First-principles data

## (110)-oriented rock-salt SrTe surface, 7.0 Å thick film
HSEsol results
E_vac − E_CBM: 2.61 eV
lab value: SrTe (Fm-3m): electron affinity 2.4 eV (temperature dependence of conductivity and thermionic emission)

## (112̄0)-oriented Gd₂O₂Se surface (No. 164), 3.9 Å thick film
DFT (PBEsol) results
E_vac − E_CBM: 2.77 eV

## GaAlAsSb (P3m1), (11-20) surface, 6.3 Å film
DFT-LDA results
E_vac − E_CBM: 4.76 eV

## (001)-oriented rutile-type O₂Si surface, 12.1 Å thick film
hybrid DFT (HSE06) results
E_vac − E_CBM: 3.36 eV
lab value: O2Si (amorphous): electron affinity 0.9 eV (300 K, approximate)

## (100)-oriented O₂Zr surface (No. 137), 10.9 Å thick film
DFT (PBEsol) results
remark: doubtful: the cells may differ in a second way, such as a distortion that only some of them made, so their differences needn't come from the stated change
E_vac − E_CBM: 2.44 eV
lab value: O2Zr (phase not stated): electron affinity 2.07 eV

## (101̄0)-oriented OZn surface, 11.4 Å thick film
RPBE results
E_vac − E_CBM: 4.64 eV
lab value: electron affinity 4.6 eV (single crystal, (10-10) face, sputtered and annealed, extrapolated to time zero after annealing, ARUPS)

## (110)-oriented cubic AlN surface (No. 216), 12.4 Å thick film
PBE+D3 results
E_vac − E_CBM: 2.85 eV
lab value: AlN (phase not stated): electron affinity 1.9 eV (clean surface, approximate)

## (010)-oriented AlBN₂ surface (No. 8), 4.1 Å thick film
DFT (PBEsol) results
E_vac − E_CBM: 3.64 eV